Calculated properties

When BiAu3Ca4 (#139) is calculated with r²SCAN, the calculated band gap in the presence of spin-orbit coupling is 0.00 eV. When La4Sb3S (#13) is calculated with r2SCAN+rVV10, the calculated band gap in the presence of spin-orbit coupling is 0.00 eV. When Ir2NiSc3 (#164) is calculated with r²SCAN, the calculated band gap in the presence of spin-orbit coupling is 0.00 eV. When Sc5SbS4 (#71) is calculated with HSE06, the calculated band gap in the presence of spin-orbit coupling is 0.00 eV. We ran r²SCAN on Bi2Pd15Sr2 (#166) and found that its calculated band gap in the presence of spin-orbit coupling is 0.00 eV. When CoHfGe (#62) is calculated with r²SCAN, the calculated band gap in the presence of spin-orbit coupling is 0.00 eV. When SnIn4 (#12) is calculated with r²SCAN, the calculated band gap in the presence of spin-orbit coupling is 0.00 eV. In experiments on BiPdLa (F-43m), the band gap is 0.05 eV (polycrystal, thermal activation of resistivity above room temperature). We ran HSE06 on BiPdLa (#186) and found that its calculated band gap in the presence of spin-orbit coupling is 0.00 eV. We ran HSE06 on BiGaSr2P (#11) and found that its calculated band gap in the presence of spin-orbit coupling is 0.00 eV. When GaAl7O12 (R-3) is calculated with HSE06, the calculated band gap in the presence of spin-orbit coupling is 7.41 eV. When GaSi2Te6 (#15) is calculated with HSE06, the calculated band gap in the presence of spin-orbit coupling is 0.00 eV. When HfTeS (P3m1) is calculated with r2SCAN+rVV10, the calculated band gap in the presence of spin-orbit coupling is 0.00 eV.